[DFT-r2SCAN] Co3Ni4Ge4 (P3m1) (remark: doubtful: it includes the strain energy of another functional's geometry): ΔEf = -0.07 eV atom⁻¹
[DFT-PBE] sanmartinite (zinc tungsten oxide), -1% strain applied along the [010] axis: E_strain = 0.512 meV atom⁻¹, uniaxial stress (tension positive) = -1.242 GPa
[HSEsol] ZnLaSbSe (P4/nmm, #129): theoretical band gap Eg = 0.00 eV
[DFT-PBEsol] PdTiSi2 (P21/m, #11), ε_biax = -1.2% in the (100) plane: distance from Pd to its farthest first-shell neighbor = 2.823 Å, strain perpendicular to the (100) plane = 1.445 %
[DFT-r2SCAN] CdZnSSe (Pmm2), +0.75% biaxial strain in the (100) plane (remark: without LO-TO splitting): highest-frequency Γ mode without LO–TO splitting = 267 1/cm
[DFT-PBE] SiTi (Fm-3m), -1.5% biaxial strain in the (001) plane: density of states at the Fermi energy = 0.276 states/eV per atom, average vF = 3.143 10⁵ m/s, E_strain = 8.013 meV atom⁻¹, average of the two in-plane principal stresses (tension taken as positive) = -4.720 GPa
[PBE0] SnHf3O8 (P-43m, #215): theoretical lowest direct band-gap energy E_dir = 6.564 eV
[DFT-PBE] Sn2InKO6 (I-42m, #121), at 4 GPa: volume per atom = 12.8 Å^3/atom
[SevenNet-0 (machine-learned potential)] MnNbZr (Imma, #74) (remark: doubtful: it relaxed to a cell whose proportions differ from the given one's by over 8%): volume per atom = 17.3 Å^3/atom
[DFT-PBEsol] ZnCu3NiCo3 (P-6m2, #187), at 4 GPa: theoretical band gap Eg = 0.00 eV
[PET-OMat-S (machine-learned potential)] W3Ta3N4 (P4mm, #99): volume per atom = 11.9 Å^3/atom
[DFT-PBEsol] Mo4SrBa3O16 (P1, #1), ε_biax = +1.5% in the (010) plane: E_strain = 2.337 meV atom⁻¹, average of the two in-plane principal stresses (tension taken as positive) = 1.573 GPa
[PET-OMat-S (machine-learned potential)] PdHfSi (Pnma, #62): volume per atom = 16.3 Å^3/atom; vs experiment: volume 16.05 Å³/atom (diffraction)
[DFT-PBE] FeW (Cmmm, #65): electronic DOS in a window of about ±0.4 eV centered on the Fermi energy = 0.795 states/eV per atom, largest on-site spin moment = 1.936 Bohr magnetons
[PW91] NbAlO2Se2 (Cmmm, #65) (remark: doubtful: it includes the strain energy of another functional's geometry): ΔEf = -1.45 eV atom⁻¹
[DFT-PBE] MnHfBa2O6 (P4/mmm, #123), using the Ba2TiMnO6 cell parameters: nearest-neighbor distance averaged over all atoms = 2.114 Å, mean distance between the hafnium site and the 6 closest atoms = 2.034 Å
[PBE+D3(BJ)] TlGaSeTe (P3m1), -1.2% biaxial strain in the (0001) plane: volume per atom = 29.7 Å^3/atom
[DFT-PBEsol] CoIr7Sc4 (C2/m, #12): lowest optical-branch frequency at the BZ center (negative for an imaginary mode) = -45.39 1/cm
[PET-OMat-S+D3(BJ) (machine-learned potential)] YSc2GaN4 (I-4m2) (remark: without LO-TO splitting): highest-frequency Γ mode without LO–TO splitting = 598 1/cm
[DFT-HSE06] Al2NP (P3m1), +2% biaxial strain in the (0001) plane, other dimensions held: theoretical lowest direct band-gap energy E_dir = 0.316 eV
[PET-MAD-S 1.6 (machine-learned potential)] InBNP (P3m1) (remark: doubtful: it includes the strain energy of another functional's geometry): ΔEf = -0.05 eV atom⁻¹
[DFT-PBEsol] In2AlSb2As (P3m1), +2.4% biaxial strain in the (0001) plane, other dimensions held (remark: without LO-TO splitting): highest-frequency Γ mode without LO–TO splitting = 331 1/cm
[SevenNet-l3i5+D3(BJ) (machine-learned potential)] Al3NP2 (P3m1), -1.5% biaxial strain in the (0001) plane: E_strain = 3.667 meV atom⁻¹, average of the two in-plane principal stresses (tension taken as positive) = -2.423 GPa
[DFT (LDA)] In3AuNi2 (Cccm, #66), at 7.5 GPa: theoretical band gap Eg = 0.00 eV
[DFT (LDA)] NiCo2RuSi8 (P4/mmm, #123), at 4 GPa: volume per atom = 12.7 Å^3/atom
[RPBE] FeSrCO2 (P4/mmm, #123): electronic DOS in a window of about ±0.2 eV centered on the Fermi energy = 0.341 states/eV per atom, spin polarization near the Fermi level = -1.64 %, largest on-site spin moment = 2.268 Bohr magnetons
[DFT-r2SCAN] PbLi (Fd-3m, #227), using the LiIn cell parameters: electronic DOS in a window of about ±0.2 eV centered on the Fermi energy = 0.323 states/eV per atom, average vF = 7.565 10⁵ m/s
[revPBE] LiMg2Pt (Fm-3m): volume per atom = 17.0 Å^3/atom
[PET-OMat-S (machine-learned potential)] rock-salt barium monotelluride (Fm-3m, #225), -4.5% [111] uniaxial strain, lateral dimensions fixed: E_strain = 12.35 meV atom⁻¹, uniaxial stress (tension positive) = -1.983 GPa
[PBE+D3(BJ)] Ti4HfSe10 (P-3m1, #164), ε_biax = -2.4% in the (0001) plane: theoretical band gap Eg = 0.00 eV
[DFT-PBEsol] P2Se3, sheet, +1% uniaxial strain in its plane, at right angles to a shortest lattice vector: theoretical lowest direct band-gap energy E_dir = 1.947 eV
[DFT-PBE] MgSeO (R3, #146): ρ_calc = 4.345 g cm⁻³, nearest-neighbor distance averaged over all atoms = 1.995 Å, cell length a = 7.982 Å, c = 9.915 Å, mean radius of the first coordination shell around the selenium site = 1.937 Å